Calculated properties

## Cs3RbBr3I (Amm2)
r²SCAN+D3(BJ)-ATM results
remark: doubtful: it includes the strain energy of another functional's geometry
mixing enthalpy with respect to Cmmm Rb4Br3I and Cmmm Cs4Br3I: 2.295 meV/atom

## NiAs-type TiAs, under 4 GPa
PBEsol results
phonon contribution to the basal-plane electrical resistivity at 300 K: 47.65 μΩ cm
c-axis ρe-ph at 300 K: 24.51 μΩ cm
electron-phonon mass enhancement parameter λ: 0.347
300 K electron mean free path: 3.677 nm

## SnGe6C (P3m1), +2.25% axial strain in the [0001] direction
PBEsol results
mean atomic volume: 22 Å3/atom

## PtTeF2 (P2_1/m)
r²SCAN+rVV10 results
mean first-shell distance ⟨R⟩ for the F site: 2.176 Å

## IrRhPt10 (C2/m)
LDA results
mean atomic volume: 15 Å3/atom

## Pt2PdCu3 (P4/mmm)
PBEsol results
bulk modulus: 212 GPa

## Ti3ReAu2 (P4/mmm)
r²SCAN+rVV10 results
N(E) within ~0.2 eV of EF: 0.691 states/eV per atom
spin polarisation of the electronic states near the Fermi level: 14.78 %
largest local spin magnetic moment μ_spin: 0.899 μB

## Cu3BiS4 (I-42m)
HSE06 results
N(E) within ~0.2 eV of EF: 0.182 states/eV per atom

## Zr4PdPt (P4/mmm)
HSE06 results
remark: without LO-TO splitting
ω_max(Γ): 235 cm^-1

## LiCaP (P6_3/mmc)
TPSS results
mean atomic volume: 19 Å3/atom

## ordered Mg0.4Zn0.6O (Imm2)
HSE06 results
calculated electronic band gap: 3.1 eV
observed: Mg0.4Zn0.6O (alloy, wurtzite, P63mc): optical gap = 4.35 eV (film, 298 K, direct-gap plot, excitonic edge, barrier layer, optical transmittance)

## NbCoPtSi2 (I-4m2)
HSE06 results
calculated electronic band gap: 0.0 eV

## AuAgCl6 (P312), +2.25% shear deformation between [0001] and [1-100]
PBE0 results
calculated electronic band gap: 1.5 eV

## ordered MgS0.8Te0.2 (I-4m2), under biaxial strain of +2% in the (001) plane, other dimensions fixed
SG4 results
static k value: 8

## ordered GaAs0.25P0.75 (Amm2)
HSE06 results
mean P–neighbor distance (4 nearest neighbors): 2.381 Å

## La3SbTe2 (Immm)
PBEsol results
bulk modulus: 60 GPa

## MnGa4 (Im-3m), +2% biaxial strain in the (001) plane
PBEsol results
N(E) within ~0.4 eV of EF: 0.412 states/eV per atom
maximum phonon frequency at Γ (simulation cell): 332.2 cm^-1
largest local spin magnetic moment μ_spin: 1.124 μB
E_strained − E_unstrained: 8.049 meV/atom
mean in-plane stress σ∥ (positive = tensile): 3.737 GPa
observed: MnGa4 (Im-3m): ordered moment = 0.8 μB (for Mn, at 1.5 K, by neutron powder diffraction, on a polycrystal)

## Au2AgAl (Cmmm), lattice parameters set to Au2AgZn values
HSE03+SOC results
calculated electronic band gap: 0.0 eV

## Cs2KTlF4 (Cm)
PET-MAD-S 1.6 (machine-learned potential) results
bulk modulus: 20 GPa

## K2AlH5 (P4/mmm)
PBEsol results
bulk modulus: 22 GPa

## NiRhAl2 (P4/mmm)
AM05 results
remark: without LO-TO splitting
ω_max(Γ): 367 cm^-1

## W2TiC2Si (Cm)
PBEsol results
heat of formation: -0.1 eV per atom

## TiCrMo (Imma)
PET-OMat-S (machine-learned potential) results
remark: without LO-TO splitting
ω_max(Γ): 383 cm^-1

## monoclinic Ga2O3, biaxially strained by +3% in the (010) plane
r²SCAN+D3(BJ)-ATM results
mean electronic dielectric constant ε∞: 3.863
direction-averaged n(0): 1.966
observed: unstrained Ga2O3 (C2/m): refractive index = 1.93; unstrained Ga2O3 (β, C2/m): electronic permittivity = 3.53